{"formula": "ZnSn2O3", "sg": "C2/m, monoclinic", "case": "(100) facet, 4.4 Å thin film", "xc": "PBEsol", "VBM depth below vacuum [eV]": 4.75}
{"formula": "divanadium nitride", "sg": "I41/amd, tetragonal", "case": "(110) facet, 5.6 Å thin film", "xc": "PBEsol", "vacuum work function [eV]": 3.67}
{"formula": "ordered Ge0.5Si0.5O2", "sg": "Cmmm, orthorhombic", "case": "(010) facet, 12.4 Å thin film", "xc": "r2SCAN", "CBM depth below vacuum [eV]": 5.57}
{"formula": "gallium monoarsenide", "measured": "band gap = 1.43 eV (sphalerite, at Γ)", "xc": "HSE06@PBE", "calculated band gap Eg [eV]": 1.23}
{"formula": "stannite copper cadmium tin sulphide", "case": "neutral cadmium vacancy (V_Cd), 32-site supercell, all Δμ = 0 relative to the elemental phases", "xc": "LDA", "remark": "doubtful: it includes the strain energy of another functional's geometry", "defect formation energy [eV]": 2.55}
{"formula": "Si2CGe", "sg": "P3m1, trigonal", "case": "arsenic-for-germanium substitution (As_Ge), substituted fraction x = 1/9", "xc": "PET-OMAD-S (machine-learned potential)", "substitution energy E_sub [eV]": -0.12}
{"formula": "Al3Ga3PtPd3La2", "sg": "P3m1, trigonal", "xc": "revTPSS", "calculated band gap Eg [eV]": 0.00}
{"formula": "Sn4TeS3Se4", "sg": "P3m1, trigonal", "case": "free-standing 2D crystal, layer count 2", "xc": "r2SCAN", "remark": "doubtful", "CBM depth below vacuum [eV]": 5.27}
{"formula": "alpha-lead(II) orthovanadate", "case": "aluminum-for-lead substitution (Al_Pb) (8-fold site), substituted fraction x = 1/6", "xc": "PBE", "remark": "doubtful: it includes the strain energy of another functional's geometry", "substitution energy E_sub [eV]": -1.34}
{"formula": "barium carbonate", "sg": "Pnma, orthorhombic", "case": "(001) facet, 8.9 Å thin film", "xc": "PBE+D3(BJ)", "CBM depth below vacuum [eV]": 0.55}
{"formula": "W2Nb2Se5Te3", "sg": "P3m1, trigonal", "case": "neutral selenium vacancy (V_Se) (site 3 of 5), calculated in a cell of 36 atoms", "xc": "TPSS", "average DOS within approximately ±0.4 eV of the Fermi level [states/eV per atom]": 0.455}
{"formula": "TaHfC2", "sg": "R-3m, rhombohedral", "case": "chlorine-for-carbon substitution (Cl_C), dopant: Cl, 25%", "xc": "WC", "average DOS within approximately ±0.4 eV of the Fermi level [states/eV per atom]": 0.453}
{"formula": "MgZn3O4", "sg": "Amm2", "xc": "SCAN", "cell volume per atom [Å³ per atom]": 12.3}
{"formula": "Nb2Cd3Sb2P2", "sg": "Cmm2", "xc": "WC", "average DOS within approximately ±0.4 eV of the Fermi level [states/eV per atom]": 0.628}
{"formula": "In3Ga2P2As3", "sg": "R3m", "xc": "SCAN", "remark": "doubtful: it includes the strain energy of another functional's geometry", "formation energy per atom [eV per atom]": -0.32}
{"formula": "GeSiN2O", "sg": "Cm, monoclinic", "case": "neutral silicon self-interstitial (Si_i), 30-site supercell, all Δμ = 0 relative to the elemental phases", "xc": "PBE", "defect formation energy [eV]": 3.34}
{"formula": "yttrium hafnate", "sg": "C2/m, monoclinic", "case": "(010) facet, 9.4 Å thin film", "xc": "r2SCAN", "calculated band gap Eg [eV]": 4.10}
{"formula": "1T-hafnium(IV) selenide", "sg": "P-3m1, trigonal", "measured": "band gap = 1.13 eV (CdI2 type, indirect, optical absorption)", "xc": "revPBE", "calculated band gap Eg [eV]": 0.32}
{"formula": "GaIn5Te5Se", "case": "free-standing 2D crystal", "xc": "SCAN", "VBM depth below vacuum [eV]": 5.66}
{"formula": "AlGa2PAs2", "sg": "I-4m2, tetragonal", "case": "(100) facet, 4.0 Å thin film", "xc": "HSE06@PBE", "calculated minimum direct energy gap [eV]": 2.425}
{"formula": "PdPtSe4", "sg": "P21/c, monoclinic", "xc": "r2SCAN", "remark": "doubtful: it includes the strain energy of another functional's geometry", "formation energy per atom [eV per atom]": -0.32}
{"formula": "BaLi4N2", "sg": "I41/amd, tetragonal", "case": "(110) facet, 6.8 Å thin film", "xc": "PBEsol", "mean NN distance [Å]": 2.032, "film thickness measured between the outermost atomic centers [Å]": 7.622, "shortest interatomic distance d_min [Å]": 1.885}
{"formula": "ordered MoSe1.5Te0.5", "sg": "Cm, monoclinic", "xc": "PBE+D3(BJ)", "mh* (harmonic average over directions) [m₀]": 1.058}
{"formula": "TaNbW2S8", "sg": "P1", "case": "Bi substituting for W (site 2 of 2), 1 in 4", "xc": "LDA", "remark": "doubtful: it includes the strain energy of another functional's geometry", "substitution energy E_sub [eV]": 5.00}
{"formula": "ordered Mg0.5Cd0.5S", "case": "(11-20)-oriented film, approx. thickness: 8 Å, orientation: {110} (parent cubic basis), substitution: Te for outermost S", "xc": "PBEsol", "mean NN distance [Å]": 2.504, "separation of the outermost nuclei along the surface normal [Å]": 7.540, "distance from a substituted site to the nearest host atom in the film [Å]": 2.676}
{"formula": "Ti2HfN3", "sg": "P-3m1, trigonal", "case": "oxygen-for-nitrogen substitution (O_N) (next to 3 Hf and 3 Ti), substituted fraction x = 1/12", "xc": "SevenNet-0 (machine-learned potential)", "substitution energy E_sub [eV]": -1.40}
{"formula": "Co5Fe3", "sg": "Amm2, orthorhombic", "xc": "PBEsol", "average DOS within approximately ±0.4 eV of the Fermi level [states/eV per atom]": 1.298, "spin polarization near the Fermi level [%]": -33.26, "max. atomic spin moment ms [μ_B]": 2.469}
{"formula": "cesium tetrafluoridobromate(III)", "sg": "Immm, orthorhombic", "case": "neutral bromine vacancy (V_Br) (site 1 of 2), 24-site supercell, all Δμ = 0 relative to the elemental phases", "xc": "PBEsol", "defect formation energy [eV]": 5.51}
{"formula": "TlAlSe2", "sg": "I4/mcm", "measured": "a = 8.131, c = 6.325 Å", "xc": "PBEsol", "density [g/cm^3]": 6.419, "mean NN distance [Å]": 2.609, "unit-cell edge length a [Å]": 7.981, "cell parameter along the c axis [Å]": 6.324, "mean interatomic distance between aluminum and its 4 nearest neighbouring atoms [Å]": 2.424}
{"formula": "molybdenum monophosphide", "sg": "P3m1, trigonal", "case": "neutral molybdenum vacancy (V_Mo), calculated in a cell of 36 atoms", "xc": "PBE", "average DOS within approximately ±0.4 eV of the Fermi level [states/eV per atom]": 0.417}
{"formula": "Ti3TaSi4", "sg": "Pmmm, orthorhombic", "case": "neutral tantalum vacancy (V_Ta), calculated in a cell of 32 atoms", "xc": "PBEsol", "average outward movement of the atoms coordinating the defect site [Å]": -0.066, "largest atomic shift in the host crystal [Å]": 0.106}
{"formula": "titanium(III) nitride", "case": "(001) facet, 8.5 Å thin film", "measured": "TiN (Fm-3m): work function = 4.5 eV (approximate value)", "xc": "PBE", "vacuum work function [eV]": 2.79}